DFT results

[HSE12] ordered Sn0.25Si0.25Ge0.5(110) (space group Imm2, No. 44), 11.8 Å film, hydrogen-capped: theoretical direct gap Eg,dir = 1.992 eV
[r²SCAN+SOC] Mo3ZrC2N2(010) (space group C2/m, No. 12), 7.4 Å film (remark: doubtful: it includes the strain energy of another functional's geometry): surface energy = 2.7 J/m²
[r2SCAN] CdRbGeAs2 (space group P-1, No. 2), neutral arsenic-site vacancy (V_As) (site 4 of 4), 40-atom cell, from the pure elements: defect formation enthalpy ΔHf = 1.8 eV
[PBEsol] AlWNb6 (space group Pm-3, No. 200): density of states N(E) averaged over approximately EF ± 0.4 eV = 0.827 states/eV per atom
[PBEsol+DMFT] Sn2Rh (space group I4/mcm, No. 140), substitutional arsenic on the tin site (As_Sn), 1 in 16: maximum PM-phase persistent d-shell moment = 0.050 μB, largest unscreened (instantaneous) d-shell local moment = 1.165 μB
[PBEsol] ZnCo2Si (space group P4/mmm, No. 123): volume = 11 A^3/atom
[PET-MAD-S 1.6+D3(BJ) (machine-learned potential)] ordered W0.8Mo0.2S2 (space group R3m, No. 160), substitutional iodine on the sulfur site (I_S) (site 5 of 10), 1 in 30: substitutional energy = 1.8 eV
[optB88-vdW] Sr3Au2Sn2 (space group C2/m), (001) surface, 22.7 Å film: work function φ = 3.4 eV
[MVS] Y2IrGe, (010) film, about 8 Å thick (on the ordered crystal's own axes): density of states N(E) averaged over approximately EF ± 0.2 eV = 0.574 states/eV per atom
[HISS] Pt2LuSi2 (space group P4/nmm, No. 129), neutral lutetium self-interstitial (Lu_i), 30-atom cell: density of states N(E) averaged over approximately EF ± 0.4 eV = 0.256 states/eV per atom
[PBEsol] Rh3La2Ge(10-10) (space group P6_3/mmc, No. 194), 4.9 Å film: density of states N(E) averaged over approximately EF ± 0.2 eV = 1.034 states/eV per atom
[PBEsol] Al3Ga2As4Sb(010) (space group Imm2, No. 44), 4.1 Å film: CBM depth below vacuum = 3.8 eV
[optB88-vdW] SnGe11 (space group Cm), In substituting for Sn, 1 in 4: density of states N(E) averaged over approximately EF ± 0.4 eV = 0.106 states/eV per atom
[PBEsol] Tl2SeCl2Br4(101) (space group I4/m, No. 87), 5.8 Å film: surface energy = 0.0 J/m²
[PET-OMAD-S (machine-learned potential)] Cu2BSe3 (space group Cmc2_1, No. 36): heat of formation = -0.1 eV/atom
[r2SCAN] Cs4HClBr2 (space group P2/m, No. 10), substitutional tellurium on the chlorine site (Te_Cl), 1 in 4: unit-cell edge length a = 8.754 Å, lattice constant b = 5.046 Å, lattice constant c = 8.678 Å, average bond length at the dopant site (6 nearest neighbors) = 3.731 Å, ΔV_atom/V_atom = 3.115 %
[HSE06] Ca2KRbSb2 (space group P4mm, No. 99), substitutional barium on the rubidium site (Ba_Rb), 1 in 4 (remark: doubtful): theoretical widest band gap in the vicinity of the Fermi level = 1.895 eV, total spin magnetic moment of the cell = 0.250 μB, highest spin moment of any atom = 0.010 μB
[HSE12s+SOC] Ta2Sr2O7(110) (space group C2/m, No. 12), 5.6 Å film: theoretical direct gap Eg,dir = 5.482 eV [measured: bulk Ta2Sr2O7 (Cmcm): band gap 4.6 eV]
[PBEsol] Al3CuY3Ge2(10-10) (space group P-62m, No. 189), 18.1 Å film: work function φ = 3.0 eV
[GFN1-xTB (tight binding)] In6AsP5 (space group P31m, No. 157): bulk modulus B = 65 GPa
[PBEsol] BiOsBaO6 (space group P312, No. 149), neutral oxygen self-interstitial (O_i), 27-atom cell: density of states N(E) averaged over approximately EF ± 0.4 eV = 0.415 states/eV per atom, total spin magnetic moment of the cell = 0.000 μB, highest spin moment of any atom = 0.000 μB
[revTPSS] bcc Mo: theoretical bandgap energy = 0.0 eV [measured: band gap 0 eV (a metal, no gap)]
[N12] W2Si(010) (space group Fddd, No. 70), 8.4 Å film: density of states N(E) averaged over approximately EF ± 0.2 eV = 0.760 states/eV per atom
[r2SCAN] Ni2Co3Ru2(010) (space group Cm, No. 8), 3.6 Å film: magnetic moment per atom = 1.7 μ_B/atom
[LDA] Al6Ga2N7P (space group P3m1, No. 156) (remark: doubtful: it includes the strain energy of another functional's geometry): heat of formation = -1.3 eV/atom
[MS-B86bl] Pb8ScZr7 (space group Cm, No. 8): theoretical bandgap energy = 0.0 eV
[SevenNet-l3i5 (machine-learned potential)] Ni4CaSb2 (space group I4/mcm, No. 140): bulk modulus B = 107 GPa
[r²SCAN+SOC] SnTa8(100) (space group I4/mmm, No. 139), 19.6 Å film (remark: doubtful: it includes the strain energy of another functional's geometry): surface energy = 3.1 J/m²
[PBEsol] ZrTiGeSi3 (space group C2): volume = 15 A^3/atom
[vdW-DF2] L12 Ni3Cr: density of states N(E) averaged over approximately EF ± 0.4 eV = 1.396 states/eV per atom, spin polarization near EF = 59.96 %, highest spin moment of any atom = 2.264 μB
[r²SCAN+D3(BJ)] In3Se2S (space group C2/m, No. 12), substitutional silicon on the indium site (Si_In) (site 3 of 3), 1 in 18: unit-cell edge length a = 11.85 Å, lattice constant b = 4.046 Å, lattice constant c = 13.25 Å, average bond length at the dopant site (4 nearest neighbors) = 2.474 Å, ΔV_atom/V_atom = -4.465 %
[r2SCAN] Ni3Nb(0001) (space group R-3m, No. 166), 19.2 Å film: density of states N(E) averaged over approximately EF ± 0.2 eV = 0.468 states/eV per atom